[r2SCAN+rVV10] ordered In0.5Ga0.5S0.25Se0.75 (Pm), -3.6% biaxial strain in the (001) plane: calculated minimum vertical band gap = 1.818 eV
[r2SCAN-L] ferroelectric LiNbO3 (R3c), +2.25% shear strain between [0001] and [11-20]: calculated minimum vertical band gap = 3.662 eV; vs measured: unstrained LiNbO3 (R3c): smallest direct gap 4.12 eV (optical absorption)
[HSE06 hybrid DFT] silica (Cc): calculated minimum vertical band gap = 7.419 eV; vs measured: SiO2 (P42/mnm): optical gap 8.75 eV (single crystal, 290 K, optical absorption threshold)
[SCAN0] ordered Ga2.5Al0.5NAs2 (P3m1) (remark: doubtful: the k-mesh, or the interpolation on it, may be too coarse): calculated minimum vertical band gap = 0.471 eV
[SCAN0] RaCd2P2 (P-3m1): calculated minimum vertical band gap = 2.021 eV
[HSE06 hybrid DFT] rock-salt thallium chloride (Fm-3m), -1% biaxial strain in the (110) plane: calculated minimum vertical band gap = 3.277 eV, elastic strain energy = 0.694 meV per atom, mean biaxial stress (tension positive) = -0.274 GPa; vs measured: unstrained TlCl (CsCl structure, Pm-3m): smallest direct gap 3.41 eV (4.2 K, X6+ to X6-)
[r2SCAN meta-GGA] SnO2 (Fd-3m), -1.2% uniaxial strain along [110]: calculated minimum vertical band gap = 2.585 eV; vs measured: unstrained SnO2 (P42/mnm): band gap 3.5 eV (approximate)
[MS-B86bl] CdPbSeTe (P4/nmm), at 1 GPa (remark: doubtful: the gap is so narrow that the bands may be crossed or inverted): calculated minimum vertical band gap = 1.008 eV
[HSE06+D3] α-nitrogen (N), started as P213: calculated minimum vertical band gap = 9.608 eV, relative energy vs. the R-3c polymorph = -1.53 meV per atom; vs measured: N2 (Pa-3): optical gap 8.5 eV (film, 6 K, VUV absorption)
[PBE0-1/3] titanium tin sulfide TiSn3S8 (P3m1): calculated minimum vertical band gap = 2.839 eV
[HSE06@PBE] NaBaHfNbO6 (F-43m): calculated minimum vertical band gap = 4.331 eV
[HSE06 hybrid DFT] SrCuSeF (P4/nmm), -1.5% biaxial strain in the (001) plane: calculated minimum vertical band gap = 2.566 eV, median optical transition energy = 7.178 eV; vs measured: SrCuSeF (P4/nmm): band gap 2.8 eV (film, UV-vis-NIR optical transmission)
[HSE06 hybrid DFT] cadmium scandium oxide CdSc2O4 (Fd-3m), at 4 GPa: calculated minimum vertical band gap = 4.579 eV
[r2SCAN+rVV10] tin platinum selenide SnPtSe4 (C2/m) (remark: doubtful: two programs disagree under rev-vdW-DF2): calculated minimum vertical band gap = 1.295 eV
[GW (G₀W₀@r2SCAN)] In2Ga5P6Sb (R3m), +2.25% biaxial strain in the (0001) plane: calculated minimum vertical band gap = 0.832 eV
[r2SCAN meta-GGA] CdZrF6 (P-31c), -1% biaxial strain in the (0001) plane: calculated minimum vertical band gap = 6.650 eV